With DFT-r2SCAN, we obtain for Cu3Mn2O6 in #12 a D_calc of 4.87 g/cm3 and a cohesion energy of 4.58 eV atom⁻¹.
With DFT-r2SCAN, we obtain for Mn3WO6 in #146 a maximum local magnetic moment of 4.09 Bohr magnetons, a net magnetization of 0.00 T and a ferromagnetic stabilization energy relative to the lowest competing magnetic order of -64 meV per magnetic atom. Experiment gives Mn3WO6 (R3) an ordered moment of 4.2 μB (Ni3TeO6-type, for Mn, 5 K, neutron powder diffraction).
Calculations on InCl in #225 with DFT-PBE yield a D_calc of 3.69 g/cm3, an energy above the lowest-energy combination of other phases of 27 meV atom⁻¹ and a cohesion energy of 2.71 eV atom⁻¹. In experiments on InCl (P213), the cohesive energy is 2.95 eV per atom. In experiments on InCl (phase not stated), the density is 4.19 g/cm³ (cubic).
Calculations on NaAsTe2 in #9 with DFT-r2SCAN yield a volume of 32.8 Å³ per atom.